Relaxed structures from a DFT study of interstitial Ag in NbO2 (I41/a)

They can include metastable forms and reference structures, such as a clean host or a free molecule. Learned potentials proposed many of the starting structures, and made any amorphous part.

A periodic cell (AgNb32O64, charge +3), relaxed in DD-RSH-CAM with forces of up to 0.12 eV/Å left:
97
Lattice="-6.8629 -6.8629 -2.9952 -6.8629 6.8629 -2.9952 0 0 -11.981" pbc="T T T"
O -12.001 0.169 -16.436
O -10.593 -1.674 -15.198
O -7.002 1.785 -14.98
O -10.051 1.73 -14.905
Nb -8.667 -1.711 -14.765
Nb -8.493 1.854 -13.656
Nb -5.197 4.971 -13.692
O -5.133 -3.638 -13.494
O -8.523 -3.315 -13.455
Nb -11.544 -1.528 -13.529
O -5.115 0.314 -13.495
O -5.113 3.092 -13.451
Nb -5.352 -1.563 -13.411
O -8.497 -0.127 -13.443
O -11.872 0.298 -13.435
O -8.563 3.807 -13.449
Nb -5.231 -5.153 -12.151
Nb -8.729 -1.73 -12.21
Nb -1.888 -1.737 -12.135
O -3.139 1.641 -12.057
O -9.921 1.749 -12.125
O -6.563 -1.693 -11.988
O -3.838 -1.733 -12.028
O -7.118 1.728 -11.999
O -7.129 -5.21 -11.935
O -6.448 5.139 -11.949
O -10.676 -1.755 -11.806
Nb -5.203 1.672 -11.823
Nb -8.41 5.176 -11.85
Nb -11.872 1.722 -11.749
Nb -1.608 1.583 -10.718
O -5.152 -3.758 -10.497
O -8.589 -3.115 -10.52
O -1.685 -0.353 -10.478
O -8.79 -0.337 -10.504
O -12.072 0.09 -10.505
O -5.109 0.172 -10.509
O -4.709 3.226 -10.515
O -8.946 3.725 -10.488
Nb -9.117 1.478 -10.394
Nb -8.487 -4.985 -10.33
Nb -5.169 -1.882 -10.293
Ag -6.827 3.283 -10.166
Nb -4.793 1.652 -9.113
O -7.035 -5.151 -8.958
O -10.671 -1.799 -9.03
O -6.71 -1.7 -9.046
O -3.671 -1.671 -9.017
O -7.544 1.577 -8.953
O -2.979 1.642 -9.039
O -6.554 5.197 -8.914
Nb -8.699 -1.741 -8.795
O -10.069 1.701 -8.722
Nb -5.175 -1.614 -7.673
O -5.247 3.032 -7.615
O -8.645 -0.239 -7.462
O -1.785 -0.196 -7.535
O -12.011 0.275 -7.539
O -5.177 0.343 -7.506
O -8.61 3.79 -7.511
O -5.162 -3.558 -7.408
O -8.613 -3.247 -7.443
Nb -8.504 1.881 -7.372
Nb -12.051 -1.587 -7.346
Nb -5.326 5.031 -7.328
Nb -5.177 -5.171 -6.19
Nb -1.697 -1.639 -6.15
O -7.19 -5.164 -6.065
Nb -8.558 -1.728 -6.144
O -3.219 1.732 -6.116
O -10.526 -1.747 -5.956
O -9.95 1.684 -5.981
O -7.19 1.714 -5.99
O -6.647 5.079 -5.962
O -6.55 -1.702 -5.938
O -3.768 -1.652 -5.947
Nb -11.914 1.682 -5.795
Nb -5.132 1.693 -5.846
Nb -5.136 -1.879 -4.629
Nb -1.701 1.574 -4.648
O -5.149 3.226 -4.578
O -5.14 -3.732 -4.466
O -8.532 -3.093 -4.466
O -8.533 -0.333 -4.483
O -1.769 -0.335 -4.477
O -5.171 0.213 -4.473
O -8.611 3.627 -4.537
Nb -8.521 -4.994 -4.412
Nb -8.563 1.552 -4.293
O -6.989 -5.197 -3.154
Nb -4.975 1.736 -3.193
O -6.47 -1.714 -2.981
O -3.836 -1.713 -3.015
O -3.065 1.72 -2.975
O -6.71 5.12 -3.004
Nb -1.905 -1.722 -2.815
O -1.708 -0.249 -1.519

A periodic cell (AgNb32O64, charge +1), relaxed in DD-RSH-CAM with forces of up to 0.13 eV/Å left:
97
Lattice="-6.8629 -6.8629 -2.9952 -6.8629 6.8629 -2.9952 0 0 -11.981" pbc="T T T"
O -12.002 0.198 -16.475
O -10.616 -1.69 -15.015
O -10.067 1.713 -14.978
O -7.059 1.718 -14.948
Nb -8.733 -1.691 -14.796
Nb -5.152 -1.571 -13.657
Nb -8.582 1.928 -13.653
Nb -5.151 4.994 -13.645
O -8.562 -0.143 -13.509
O -11.98 0.319 -13.521
O -5.137 0.335 -13.472
O -5.147 3.086 -13.489
O -8.569 3.821 -13.491
O -5.13 -3.606 -13.439
O -8.534 -3.194 -13.445
Nb -12.015 -1.574 -13.323
Nb -5.294 -5.161 -12.165
Nb -1.837 -1.672 -12.178
Nb -8.451 -1.629 -12.192
O -7.178 -5.13 -11.973
O -10.489 -1.731 -11.983
O -3.739 -1.718 -11.977
O -7.211 1.738 -11.954
O -9.969 1.768 -12.044
O -3.212 1.76 -12.011
O -6.528 5.175 -12.004
O -6.514 -1.663 -11.939
Nb -5.297 1.734 -11.853
Nb -11.886 1.657 -11.792
Nb -8.429 5.212 -11.846
Nb -1.679 1.627 -10.674
O -8.589 -3.039 -10.635
O -8.762 -0.24 -10.599
O -5.118 3.285 -10.613
O -8.65 3.686 -10.564
O -5.06 -3.823 -10.512
O -1.717 -0.276 -10.514
O -5.064 0.251 -10.505
Nb -5.105 -1.958 -10.368
O -11.965 0.138 -10.391
Nb -8.559 -4.989 -10.269
Nb -8.704 1.701 -10.34
Ag -7 -0.129 -9.289
Nb -4.914 1.826 -9.172
O -3.606 -1.745 -9.063
O -6.982 -5.143 -9.033
O -6.633 -2.182 -8.953
O -10.651 -1.883 -8.957
O -3.068 1.801 -9.009
O -7.099 2.023 -8.982
O -6.696 5.134 -8.988
Nb -8.834 -2.24 -8.903
O -10.126 1.739 -8.847
Nb -5.092 -1.645 -7.674
Nb -5.169 5.014 -7.699
O -5.16 0.306 -7.558
Nb -8.593 2.017 -7.614
O -8.606 -0.582 -7.503
O -1.75 -0.141 -7.519
O -12.034 0.297 -7.481
O -5.153 3.1 -7.48
O -8.638 3.85 -7.51
O -5.061 -3.666 -7.436
Nb -12.044 -1.602 -7.304
O -8.639 -3.168 -7.213
Nb -1.866 -1.635 -6.197
Nb -5.285 -5.176 -6.143
O -7.263 1.656 -6.076
O -3.324 1.696 -6.051
O -7.189 -5.13 -5.986
O -10.524 -1.718 -5.986
O -6.513 -1.725 -6.025
O -3.774 -1.705 -6.005
O -9.946 1.709 -6.017
O -6.552 5.168 -6.043
Nb -8.399 -1.575 -5.941
Nb -5.256 1.69 -5.852
Nb -8.434 5.259 -5.872
Nb -11.878 1.725 -5.822
Nb -1.718 1.714 -4.692
O -1.726 -0.266 -4.555
O -8.568 3.671 -4.612
O -5.155 -3.757 -4.502
O -8.581 -3.044 -4.499
O -8.572 -0.302 -4.503
O -5.214 0.173 -4.546
O -5.252 3.22 -4.549
Nb -8.577 -4.982 -4.346
Nb -5.143 -1.86 -4.318
Nb -8.565 1.742 -4.332
Nb -5.009 1.698 -3.198
O -7.035 -5.106 -3.074
O -6.674 -1.706 -3.038
O -3.627 -1.685 -3.035
O -3.126 1.718 -2.986
O -6.697 5.145 -2.929
O -1.71 -0.135 -1.539

A periodic cell (AgNb32O64, charge -1), relaxed in DD-RSH-CAM with forces of up to 0.13 eV/Å left:
97
Lattice="-6.8629 -6.8629 -2.9952 -6.8629 6.8629 -2.9952 0 0 -11.981" pbc="T T T"
O -12.015 0.147 -16.437
O -10.603 -1.717 -15.01
O -10.1 1.703 -14.951
O -7.051 1.717 -14.954
Nb -8.725 -1.684 -14.797
Nb -5.165 -1.709 -13.655
Nb -8.581 1.863 -13.659
Nb -5.157 5.011 -13.657
O -8.464 -3.197 -13.465
O -12.001 0.269 -13.452
O -5.156 0.303 -13.491
O -5.142 3.068 -13.508
O -8.575 3.763 -13.476
O -5.164 -3.653 -13.374
O -8.504 -0.163 -13.436
Nb -1.843 -1.723 -12.184
Nb -5.302 -5.237 -12.096
Nb -8.477 -1.68 -12.135
O -7.186 -5.153 -11.957
O -10.419 -1.702 -11.966
O -3.769 -1.731 -11.967
Nb -5.292 1.626 -12.05
O -9.952 1.708 -12.001
O -3.19 1.745 -12.02
O -6.542 5.126 -12.012
O -6.481 -1.64 -11.903
O -7.205 1.712 -11.929
Nb -11.858 1.653 -11.797
Nb -8.446 5.195 -11.843
Nb -1.7 1.615 -10.673
O -5.095 3.158 -10.747
O -4.996 0.549 -10.557
O -5.108 -3.851 -10.457
O -8.582 -3.089 -10.516
O -1.7 -0.301 -10.529
O -11.99 0.149 -10.475
O -8.694 3.709 -10.515
Nb -5.114 -1.99 -10.357
O -8.684 -0.359 -10.43
Nb -8.583 -5.008 -10.292
Nb -8.636 1.713 -10.313
Nb -5.151 5.139 -10.298
Ag -6.748 -0.006 -9.265
O -3.607 -1.71 -9.091
O -7.041 -5.15 -9.012
O -10.673 -1.805 -8.959
O -3.071 1.898 -9.04
O -7.034 2.135 -9.02
Nb -4.953 2.18 -9.024
O -6.744 5.184 -8.973
O -6.679 -2.112 -8.939
O -10.15 1.721 -8.893
Nb -8.807 -1.833 -8.818
Nb -5.102 -1.627 -7.671
Nb -8.614 1.891 -7.665
Nb -5.166 5.005 -7.729
O -1.769 -0.127 -7.604
O -5.074 -3.659 -7.472
O -8.583 -0.261 -7.515
O -12.024 0.286 -7.464
O -5.08 0.383 -7.508
O -8.641 3.843 -7.515
O -8.651 -3.296 -7.341
Nb -12.037 -1.603 -7.327
O -5.12 3.07 -7.313
Nb -5.264 -5.182 -6.162
Nb -1.851 -1.634 -6.167
Nb -8.433 -1.73 -6.144
O -7.189 -5.164 -5.984
O -10.512 -1.736 -5.987
O -6.514 -1.712 -6.042
O -3.79 -1.696 -6.002
O -9.998 1.719 -6.022
O -7.224 1.699 -6.03
O -3.247 1.71 -5.995
O -6.542 5.136 -6.011
Nb -8.428 5.15 -5.86
Nb -11.89 1.69 -5.798
Nb -5.309 1.654 -5.809
Nb -1.707 1.601 -4.672
O -8.608 3.606 -4.569
O -5.165 -3.787 -4.493
O -8.565 -3.073 -4.488
O -8.596 -0.32 -4.53
O -1.762 -0.32 -4.458
O -5.18 0.147 -4.51
O -5.193 3.193 -4.526
Nb -8.551 -4.995 -4.347
Nb -5.148 -1.898 -4.334
Nb -8.58 1.589 -4.327
Nb -4.99 1.688 -3.192
O -7.024 -5.14 -3.071
O -6.668 -1.702 -3.039
O -3.662 -1.713 -3.007
O -3.111 1.687 -2.965
O -6.695 5.095 -2.954
O -1.732 -0.203 -1.528

A periodic cell (AgNb32O64, net moment 1 μB), relaxed in DD-RSH-CAM:
97
Lattice="-6.8629 -6.8629 -2.9952 -6.8629 6.8629 -2.9952 0 0 -11.981" pbc="T T T"
O -12 0.209 -16.472
O -10.617 -1.687 -15.02
O -10.065 1.718 -14.979
O -7.058 1.71 -14.95
Nb -8.739 -1.689 -14.789
Nb -5.157 -1.576 -13.658
Nb -8.579 1.927 -13.651
Nb -5.166 4.994 -13.644
O -8.535 -3.193 -13.454
O -8.555 -0.139 -13.507
O -11.978 0.316 -13.539
O -5.139 0.33 -13.458
O -5.149 3.085 -13.501
O -8.562 3.816 -13.499
O -5.128 -3.599 -13.424
Nb -12.022 -1.592 -13.321
Nb -1.844 -1.672 -12.181
Nb -8.438 -1.63 -12.191
Nb -5.293 -5.151 -12.145
O -7.181 -5.132 -11.98
O -10.483 -1.719 -11.987
O -3.732 -1.714 -11.967
O -9.956 1.744 -12.038
O -7.21 1.748 -11.963
O -3.211 1.756 -12.01
O -6.534 5.182 -12.014
O -6.521 -1.676 -11.943
Nb -11.882 1.63 -11.816
Nb -5.299 1.738 -11.847
Nb -8.455 5.206 -11.839
O -8.612 -3.057 -10.652
Nb -1.674 1.623 -10.677
O -8.698 -0.249 -10.596
O -5.112 3.299 -10.634
O -8.646 3.681 -10.562
O -5.091 -3.844 -10.48
O -1.699 -0.273 -10.536
O -5.108 0.275 -10.484
O -11.959 0.127 -10.378
Nb -8.556 -5 -10.263
Nb -5.116 -1.925 -10.33
Nb -8.683 1.676 -10.336
Nb -4.897 1.836 -9.159
O -3.579 -1.708 -9.085
Ag -7.008 -0.066 -9.059
O -6.984 -5.182 -9.021
O -6.708 -2.177 -8.953
O -10.645 -1.882 -8.962
O -3.046 1.802 -9.032
O -7.1 2.087 -9.012
O -6.698 5.138 -8.977
Nb -8.802 -2.261 -8.909
O -10.124 1.743 -8.869
Nb -5.101 -1.688 -7.688
Nb -5.156 5.021 -7.7
O -5.126 0.383 -7.594
Nb -8.598 2.019 -7.626
O -5.044 -3.703 -7.486
O -8.663 -0.584 -7.466
O -1.74 -0.139 -7.518
O -12.027 0.301 -7.476
O -5.146 3.098 -7.476
O -8.648 3.857 -7.516
Nb -12.029 -1.605 -7.313
O -8.647 -3.185 -7.208
Nb -1.872 -1.643 -6.203
Nb -5.287 -5.18 -6.15
O -6.518 -1.721 -6.054
O -7.265 1.656 -6.089
O -7.189 -5.128 -5.989
O -10.531 -1.73 -5.977
O -3.774 -1.696 -6.006
O -9.949 1.725 -6.018
O -3.318 1.697 -6.043
O -6.549 5.161 -6.042
Nb -8.41 -1.587 -5.929
Nb -5.257 1.686 -5.873
Nb -8.43 5.257 -5.885
Nb -11.879 1.732 -5.818
Nb -1.72 1.709 -4.695
O -5.225 0.168 -4.568
O -8.56 3.668 -4.618
O -5.154 -3.749 -4.52
O -8.584 -3.052 -4.489
O -8.565 -0.3 -4.499
O -1.733 -0.269 -4.544
O -5.25 3.209 -4.548
Nb -8.578 -4.989 -4.345
Nb -5.144 -1.855 -4.324
Nb -8.565 1.746 -4.334
Nb -5.013 1.691 -3.204
O -7.029 -5.092 -3.079
O -6.678 -1.709 -3.039
O -3.629 -1.688 -3.032
O -3.133 1.705 -2.981
O -6.694 5.141 -2.946
O -1.702 -0.136 -1.546

A periodic cell (AgNb32O64, charge +2, net moment 1 μB), relaxed in DD-RSH-CAM with forces of up to 0.13 eV/Å left:
97
Lattice="-6.8629 -6.8629 -2.9952 -6.8629 6.8629 -2.9952 0 0 -11.981" pbc="T T T"
O -12.013 0.177 -16.47
O -10.626 -1.719 -15.015
O -10.088 1.705 -14.967
O -7.067 1.723 -14.96
Nb -8.734 -1.694 -14.802
Nb -5.15 -1.627 -13.657
Nb -8.595 1.918 -13.671
Nb -5.155 5.038 -13.664
O -8.545 -0.145 -13.49
O -11.992 0.272 -13.504
O -5.141 3.075 -13.477
O -8.579 3.812 -13.488
O -5.137 -3.608 -13.424
O -8.493 -3.19 -13.448
Nb -12.021 -1.608 -13.35
O -5.15 0.356 -13.449
Nb -5.288 -5.185 -12.157
Nb -1.838 -1.675 -12.176
Nb -8.452 -1.64 -12.194
O -9.974 1.744 -12.054
O -10.491 -1.763 -12.005
O -3.759 -1.698 -11.974
O -7.218 1.738 -11.961
Nb -5.337 1.725 -11.999
O -3.178 1.784 -11.985
O -6.533 5.141 -12.01
O -7.155 -5.129 -11.935
O -6.492 -1.632 -11.92
Nb -11.882 1.642 -11.772
Nb -8.441 5.202 -11.838
Nb -1.651 1.622 -10.684
O -8.583 -3.043 -10.638
O -8.775 -0.264 -10.575
O -5.057 0.488 -10.553
O -5.138 3.155 -10.622
O -8.674 3.673 -10.567
O -5.053 -3.842 -10.483
O -1.69 -0.271 -10.51
Nb -5.104 -2.017 -10.385
O -11.978 0.132 -10.367
Nb -8.544 -4.991 -10.255
Nb -8.744 1.69 -10.336
Ag -6.916 -0.12 -9.381
O -3.615 -1.703 -9.095
O -6.974 -5.145 -9.022
O -6.641 -2.168 -8.962
O -10.645 -1.872 -8.967
O -3.035 1.815 -9.01
Nb -4.865 1.904 -9.02
O -7.144 2.007 -8.982
O -6.695 5.099 -9.001
Nb -8.826 -2.203 -8.913
O -10.132 1.732 -8.809
Nb -8.578 -5.145 -7.682
Nb -5.094 -1.649 -7.683
Nb -5.17 5.051 -7.716
O -5.155 0.332 -7.572
Nb -8.599 2.009 -7.607
O -8.583 -0.551 -7.516
O -1.748 -0.142 -7.515
O -12.033 0.298 -7.474
O -8.653 3.848 -7.503
O -5.062 -3.662 -7.445
O -5.179 3.116 -7.415
Nb -12.046 -1.596 -7.324
O -8.635 -3.155 -7.22
Nb -1.874 -1.64 -6.192
Nb -5.281 -5.166 -6.129
O -7.264 1.651 -6.061
O -7.186 -5.13 -5.986
O -10.531 -1.731 -5.999
O -6.507 -1.714 -6.031
O -3.786 -1.708 -6.02
Nb -8.392 -1.571 -5.967
O -9.954 1.695 -6.016
O -3.32 1.695 -6.046
O -6.556 5.164 -6.038
Nb -8.431 5.257 -5.872
Nb -11.886 1.722 -5.827
Nb -5.26 1.691 -5.834
O -1.72 -0.268 -4.561
O -8.596 3.673 -4.608
O -5.15 -3.753 -4.494
O -8.564 -3.031 -4.498
O -8.589 -0.308 -4.505
O -5.215 0.178 -4.537
O -5.243 3.21 -4.542
Nb -8.568 -4.973 -4.351
Nb -5.145 -1.858 -4.322
Nb -8.576 1.729 -4.341
Nb -5 1.701 -3.197
O -7.022 -5.1 -3.096
O -6.669 -1.686 -3.032
O -3.638 -1.656 -3.025
O -3.126 1.714 -2.983
O -6.698 5.12 -2.944
O -1.715 -0.136 -1.522

A periodic cell (AgNb32O64, charge +1), relaxed in r2SCAN with forces of up to 0.11 eV/Å left:
97
Lattice="-6.8629 -6.8629 -2.9952 -6.8629 6.8629 -2.9952 0 0 -11.981" pbc="T T T"
O -12.006 0.165 -16.474
O -10.639 -1.682 -15.025
O -10.092 1.714 -14.959
O -7.036 1.72 -14.918
O -6.714 5.13 -14.867
Nb -8.728 -1.682 -14.806
Nb -5.154 -1.594 -13.66
Nb -8.584 1.938 -13.636
Nb -5.134 4.979 -13.639
O -8.559 -0.114 -13.502
O -11.973 0.325 -13.518
O -5.118 0.343 -13.467
O -5.132 3.045 -13.471
O -8.569 3.849 -13.463
O -5.141 -3.594 -13.402
O -8.506 -3.21 -13.431
Nb -12.018 -1.599 -13.327
Nb -5.292 -5.182 -12.15
Nb -1.834 -1.679 -12.181
Nb -8.437 -1.628 -12.193
O -10.461 -1.735 -11.988
O -3.76 -1.734 -11.982
O -9.948 1.739 -12.037
O -3.225 1.76 -11.987
O -6.497 5.177 -12.021
O -7.207 -5.139 -11.937
O -6.479 -1.617 -11.917
O -7.239 1.69 -11.938
Nb -5.297 1.7 -11.867
Nb -11.887 1.639 -11.795
Nb -8.421 5.22 -11.841
O -8.584 -3.029 -10.661
Nb -1.66 1.63 -10.659
O -5.105 3.281 -10.656
O -8.66 3.659 -10.578
O -5.04 -3.863 -10.503
O -8.795 -0.327 -10.512
O -1.729 -0.296 -10.504
O -4.981 0.223 -10.491
Nb -5.1 -1.972 -10.373
O -11.944 0.116 -10.374
Nb -8.566 -4.974 -10.279
Nb -8.709 1.684 -10.335
Ag -6.923 -0.13 -9.366
Nb -4.917 1.842 -9.151
O -3.589 -1.744 -9.076
O -6.985 -5.142 -9.037
O -3.037 1.823 -9.002
O -7.065 2.037 -8.997
O -6.717 5.113 -8.959
O -6.662 -2.202 -8.93
Nb -8.83 -2.128 -8.934
O -10.691 -1.861 -8.939
O -10.143 1.717 -8.838
Nb -8.586 -5.115 -7.663
Nb -5.09 -1.642 -7.662
Nb -5.157 5.002 -7.696
O -8.597 -0.41 -7.584
O -5.153 0.345 -7.566
Nb -8.591 1.955 -7.61
O -1.769 -0.115 -7.519
O -12.052 0.317 -7.492
O -8.653 3.839 -7.497
O -5.035 -3.655 -7.431
O -5.145 3.065 -7.447
Nb -12.085 -1.605 -7.327
O -8.648 -3.134 -7.204
Nb -1.861 -1.645 -6.181
Nb -5.302 -5.181 -6.137
O -6.509 -1.716 -6.052
O -7.267 1.588 -6.068
O -6.526 5.171 -6.068
O -7.232 -5.124 -5.978
O -10.51 -1.696 -6.032
O -3.799 -1.707 -5.985
Nb -8.425 -1.515 -6.002
O -9.934 1.661 -6.024
O -3.315 1.691 -6.047
Nb -5.278 1.679 -5.857
Nb -8.438 5.277 -5.889
Nb -11.881 1.723 -5.827
O -8.574 3.664 -4.665
O -1.731 -0.248 -4.552
O -5.284 3.232 -4.568
O -5.155 -3.793 -4.525
O -8.598 -2.988 -4.527
O -8.598 -0.286 -4.475
O -5.22 0.15 -4.548
Nb -8.589 -4.933 -4.351
Nb -5.15 -1.876 -4.339
Nb -8.565 1.734 -4.326
Nb -5.014 1.693 -3.188
O -7.018 -5.1 -3.102
O -6.701 -1.708 -3.063
O -3.619 -1.676 -3.051
O -3.104 1.726 -2.973
O -1.725 -0.107 -1.528

A periodic cell (AgNb32O64, charge +1), relaxed in r2SCAN with forces of up to 0.19 eV/Å left:
97
Lattice="-6.8629 -6.8629 -2.9952 -6.8629 6.8629 -2.9952 0 0 -11.981" pbc="T T T"
O -11.997 0.164 -16.478
O -10.638 -1.683 -15.028
O -10.09 1.717 -14.953
O -7.036 1.723 -14.917
O -6.711 5.13 -14.882
Nb -8.729 -1.68 -14.792
Nb -5.158 -1.598 -13.662
Nb -8.581 1.944 -13.631
Nb -5.136 4.977 -13.643
O -8.558 -0.109 -13.5
O -11.967 0.322 -13.517
O -5.118 0.339 -13.469
O -5.128 3.044 -13.476
O -8.566 3.858 -13.469
O -5.135 -3.596 -13.399
O -8.503 -3.21 -13.418
Nb -12.017 -1.604 -13.328
Nb -1.837 -1.677 -12.184
Nb -8.439 -1.62 -12.184
Nb -5.289 -5.186 -12.15
O -10.462 -1.745 -11.985
O -3.761 -1.726 -11.984
O -9.951 1.755 -12.039
O -3.222 1.754 -11.984
O -6.496 5.183 -12.025
O -7.203 -5.147 -11.934
O -6.482 -1.619 -11.919
O -7.235 1.702 -11.942
Nb -5.297 1.696 -11.872
Nb -11.885 1.642 -11.798
Nb -8.421 5.228 -11.848
O -8.582 -3.032 -10.656
Nb -1.658 1.636 -10.66
O -5.102 3.278 -10.664
O -8.657 3.665 -10.601
O -5.045 -3.857 -10.509
O -8.784 -0.294 -10.546
O -1.723 -0.294 -10.514
O -5.011 0.222 -10.488
Nb -5.106 -1.964 -10.373
O -11.946 0.114 -10.384
Nb -8.565 -4.977 -10.279
Nb -8.705 1.692 -10.333
Ag -6.959 -0.126 -9.302
Nb -4.917 1.84 -9.154
O -3.592 -1.733 -9.082
O -6.983 -5.146 -9.038
O -10.685 -1.855 -8.956
O -3.038 1.815 -9.004
O -7.06 2.051 -9.003
O -6.719 5.105 -8.962
Nb -8.828 -2.17 -8.912
O -6.664 -2.203 -8.937
O -10.142 1.712 -8.835
Nb -8.584 -5.116 -7.66
Nb -5.089 -1.645 -7.661
Nb -5.158 4.997 -7.698
O -8.617 -0.434 -7.568
O -5.145 0.344 -7.568
Nb -8.59 1.961 -7.607
O -1.772 -0.119 -7.516
O -12.05 0.314 -7.491
O -8.658 3.841 -7.495
O -5.035 -3.654 -7.429
O -5.149 3.061 -7.447
Nb -12.074 -1.607 -7.33
O -8.64 -3.133 -7.186
Nb -1.86 -1.652 -6.188
Nb -5.299 -5.186 -6.141
O -6.513 -1.715 -6.059
O -7.269 1.57 -6.07
O -6.526 5.172 -6.067
O -7.228 -5.13 -5.976
O -10.504 -1.705 -6.031
O -3.798 -1.712 -5.985
Nb -8.426 -1.503 -5.971
O -9.932 1.661 -6.023
O -3.317 1.688 -6.045
Nb -5.277 1.674 -5.86
Nb -8.438 5.286 -5.897
Nb -11.88 1.722 -5.828
O -8.57 3.673 -4.676
O -1.733 -0.251 -4.562
O -5.285 3.229 -4.574
O -5.156 -3.795 -4.529
O -8.602 -2.986 -4.522
O -8.595 -0.275 -4.454
O -5.226 0.147 -4.548
Nb -8.588 -4.932 -4.353
Nb -5.151 -1.878 -4.34
Nb -8.566 1.749 -4.323
Nb -5.013 1.69 -3.188
O -7.016 -5.095 -3.103
O -6.705 -1.713 -3.066
O -3.622 -1.675 -3.047
O -3.104 1.72 -2.974
O -1.723 -0.105 -1.529
